First-principles data

| Crystal | Space group | Case | Method | Remark | Result | measured |
|---|---|---|---|---|---|---|
| Li$_{2}$AuAgSn$_{2}$ | P$\bar{6}$m2 | - | DFT (LDA) | - | computed bandgap 0.0 eV | - |
| SnZrNb$_{2}$S$_{8}$ | P3m1 | - | PBE+D3(BJ) | - | formation energy from the elements -1.1 eV atom⁻¹ | - |
| wurtzite GaN | - | [0001] axis strained uniaxially by -1.5% | DFT-PBEsol | - | E(ε) − E(0) 3.151 meV per atom | - |
| TaTiCSi | R3m | - | PET-OMAD-S (machine-learned potential) | - | formation energy from the elements -0.7 eV atom⁻¹ | - |
| ScGaO$_{3}$ | P6$_{3}$/mmc | - | DFT-PBE | - | electron effective mass m* 0.36 m_e | - |
| SnCSe$_{4}$ | C2 | at 7.5 GPa | PET-MAD-S 1.6 (machine-learned potential) | - | cell volume per atom 20 Å³/atom | - |
| GaSb | F$\bar{4}$3m | cell parameters taken from InSb | PET-MAD-S 1.6 (machine-learned potential) | - | polycrystalline longitudinal sound velocity 3.567 km s⁻¹; isotropic aggregate V$_{S}$ 2.359 km s⁻¹; Debye temperature from elastic constants 235.0 K | unstrained GaSb (zincblende, F-43m): Debye temperature = 266 K (300 K) |
| HfZrNbN3 | Imm2 | - | PET-MAD-S 1.6 (machine-learned potential) | without LO-TO splitting | highest phonon wavenumber at q = 0 (without LO–TO splitting) 526 1/cm | - |
| RuCuNi | P3m1 | - | DFT-PBE | - | ρλ perpendicular to the c-axis 5.400 10⁻¹⁶ Ω m²; c-axis resistivity–mean free path product 9.388 10⁻¹⁶ Ω m² | - |
| Mn$_{3}$SnO$_{8}$ | P6$_{3}$mc | - | PBE+U | - | cell volume per atom 12 Å³/atom | - |
| LuF3 | P-3c1 | - | DFT-PBEsol | - | lattice constant a 6.557 angstrom; c 6.755 angstrom; crystal density 9.188 g/cm3; nearest-neighbor distance averaged over all atoms 2.222 angstrom; shortest bond length from Lu to its first coordination sphere 2.189 angstrom; longest Lu–neighbour distance in the first coordination sphere 2.387 angstrom | LuF3 (orthorhombic, Pnma): density = 8.3 g/cm³ (298 K) |
| LiBiO$_{2}$ | R$\bar{3}$m | - | MACE-MPA-0 (machine-learned potential) | - | cell volume per atom 14 Å³/atom | LiBiO2 (Ibam): volume = 14.51 Å³/atom (diffraction) |
| Ga$_{4}$N$_{2}$PAs | I$\bar{4}$2m | ε$_{biax}$ = +2% in the (110) plane | DFT-PBEsol | - | E(ε) − E(0) 7.955 meV per atom; half-trace of the in-plane stress tensor (compression negative) 3.898 GPa | - |
| CaCdC2O6 | R-3 | - | DFT-PBEsol | - | static dielectric constant 9 | - |
| Ag$_{7}$In$_{3}$ | P3m1 | [0001] axis strained uniaxially by +0.8% | DFT-PBE | doubtful: the k-mesh, or the interpolation on it, may be too coarse | cell volume per atom 20 Å³/atom | - |
| AlTaO4 | C2/m | -1.2% biaxial strain in the (001) plane | PET-OMAD-S (machine-learned potential) | - | cell volume per atom 12 Å³/atom | unstrained AlTaO4 (C2/m): volume = 11.73 Å³/atom (diffraction) |